Computed values

RbSrCl3 (Pm-3m) by r2SCAN -> volumetric mass density 2.58 g/cc, energy above the convex hull of competing phases 69 meV per atom, atomisation energy per atom 3.84 eV/atom
Cd₃LiRbS₄ (Cm), (100)-oriented surface by r2SCAN -> specific surface energy 0.38 J/m²
monoclinic ZrO2 (P21/c) by r2SCAN -> bulk modulus 189 GPa [experiment: bulk modulus 187 GPa (single crystal, average of single-crystal elastic constants from Brillouin scattering)]
CrFeMgO₄ (Imma) by HSE06 -> max. atomic moment 4.05 μB, magnetization 0.32 T, ferromagnetic stabilization energy relative to the lowest competing magnetic order -34 meV per magnetic atom
BH₄Na (Pnma) by HSE06 -> calculated smallest direct band-gap energy Eg,dir 7.85 eV
AlO₄P (P2₁) by AFQMC on cohesion (with the RPA's size correction) -> auxiliary-field QMC cohesive energy E_coh 5.879 eV/atom, proportion of the cohesion energy arising from correlation effects 32 %
S₃TiV (P2₁/m) by r2SCAN -> mean atomic volume 17.6 Å³ per atom
MoNZr (P4/nmm) by r2SCAN -> G 145 GPa, Young's modulus (Y) 367 GPa
Mn4Al5 (C2/m) by r2SCAN -> mean atomic volume 14.0 Å³ per atom
L12 Co₃Pt, (211)-oriented surface by r2SCAN -> work function φ 4.70 eV
Sr3In2O5F2 (I4/mmm) by r2SCAN -> magnetic moment per atom 0.00 μB/atom
NaLiCdO2 (P3m1) by derived from AFQMC on cohesion (with the RPA's size correction) -> correlation part of the cohesive energy 1.53 eV/atom
S₃SbSc (P2₁/m) by HSE06 -> calculated smallest direct band-gap energy Eg,dir 1.71 eV
Te₃TiZr (P2₁/m) by r2SCAN -> formation energy per atom -0.96 eV/atom
CoMn₂Si (I-4m2) by r2SCAN -> bulk modulus 148 GPa
Sn₃SrTe₄ (P4/mmm) by r2SCAN+rVV10 -> volumetric mass density 5.96 g/cc, energy above the convex hull of competing phases 28 meV per atom, atomisation energy per atom 3.49 eV/atom